DFT results

Within DFT-PBEsol, O₆SrW₂ (#12) is found to have an elastic-constant Debye temperature T_D of 355.9 K.
Within DFT-HSE06, ClI₃InNaRb₂ (#6) is found to have a maximum phonon frequency at Γ (simulation cell) of 138.5 cm⁻¹.
ordered SrZr₀.₅Ti₀.₅O₃ (#12) was studied in DFT-PBEsol, where its theoretical band-gap energy equals 2.7 eV.
AgAlZr (#187) (under uniaxial strain of +1.5% in the [0001] direction) was studied in SOGGA, where its lowest zone-center optical phonon frequency (negative if imaginary) equals 108.4 cm⁻¹.
Within DFT-r2SCAN, PdPtSb₂Sr₂ (#7) is found to have a V/N of 27 Å3/atom.
Within MACE-MPA-0+D3(BJ) (machine-learned potential), chalcopyrite cadmium tin arsenide (#122) (-0.8% equibiaxial strain in (110)) is found to have a lowest zone-center optical phonon frequency (negative if imaginary) of 22.55 cm⁻¹.
When Cs2P2Si (Ibam) is measured, the volume is 32.66 Å³/atom (diffraction). Cs₂P₂Si (#72) was studied in r2SCANh, where its V/N equals 33 Å3/atom.
Within HSE12s, Ta2NbAsN2 (Amm2) is found to have a theoretical band-gap energy of 0.0 eV.
Within DFT (LDA), Al₄LaY (#216) is found to have a theoretical band-gap energy of 0.0 eV.
Within MACE-MPA-0 (machine-learned potential), CuNiSb₂Sr₂ (#187) ((0001) plane strained biaxially by +2.4%, remaining dimensions unchanged) (remark: without LO-TO splitting) is found to have a highest optical phonon frequency at Γ of 150 cm⁻¹.
tetragonal IrV was studied in DFT-HSE06, where its density of states N(E) averaged over approximately E_F ± 0.2 eV equals 0.758 states/eV per atom and its ⟨v_F⟩ equals 5.911 10⁵ m/s.
AlHKSb (#160) was studied in PET-OMat-S (machine-learned potential), where its E_f equals -0.3 eV per atom.
Within DFT-r2SCAN, BaMnOS (#11) is found to have a V/N of 20 Å3/atom.
Al₃MoSc₂ (#166) was studied in DFT-r2SCAN, where its density of states N(E) averaged over approximately E_F ± 0.4 eV equals 0.671 states/eV per atom.
AuBa₂P (#225) was studied in PET-MAD-S 1.6 (machine-learned potential), where its longitudinal sound velocity v_l (polycrystalline) equals 3.247 km s⁻¹, its polycrystalline transverse sound velocity equals 1.806 km s⁻¹ and its elastic-constant Debye temperature T_D equals 191.6 K.
Within DFT-PBEsol, CaIr₄Y (#216) (+2% equibiaxial strain in (001)) is found to have a V/N of 18 Å3/atom.
Within DFT-PBEsol, CaGa₂Mg₂ (#139) is found to have a V/N of 22 Å3/atom.
AlGaIn₄N₆ (#6) (under uniaxial strain of +2% in the [100] direction) was studied in DFT-PBEsol (remark: without LO-TO splitting), where its highest optical phonon frequency at Γ equals 662 cm⁻¹.
Ti2SiO (R3m) was studied in DFT-HSE06, where its density of states N(E) averaged over approximately E_F ± 0.2 eV equals 0.419 states/eV per atom and its ⟨v_F⟩ equals 3.486 10⁵ m/s.
Within DFT (LDA), Al₂ScSn (#123) (at the lattice parameters of Mg₂ScSn) (remark: doubtful) is found to have a ⟨v_F⟩ of 5.604 10⁵ m/s.
Cu4Ni2Sn3Sb3 (R32) (+1% biaxial strain in the (11-20) plane) was studied in PET-OMat-S (machine-learned potential) (remark: without LO-TO splitting), where its highest optical phonon frequency at Γ equals 223 cm⁻¹.
AlCdIrTi (#216) was studied in AK13, where its theoretical band-gap energy equals 0.4 eV.
Al₃GeRu₄ (#47) was studied in PET-OMat-S (machine-learned potential), where its VRH shear modulus G equals 102.8 GPa, its Young's modulus E in the Hill approximation equals 263.3 GPa, its Poisson's ratio (Voigt–Reuss–Hill average) equals 0.281, its longitudinal sound velocity v_l (polycrystalline) equals 6.297 km s⁻¹, its polycrystalline transverse sound velocity equals 3.474 km s⁻¹ and its elastic-constant Debye temperature T_D equals 482.9 K.
Within DFT-HSE06, AgBaLaS₃ (#63) (under uniaxial strain of +1.5% in the [001] direction) is found to have a V/N of 27 Å3/atom.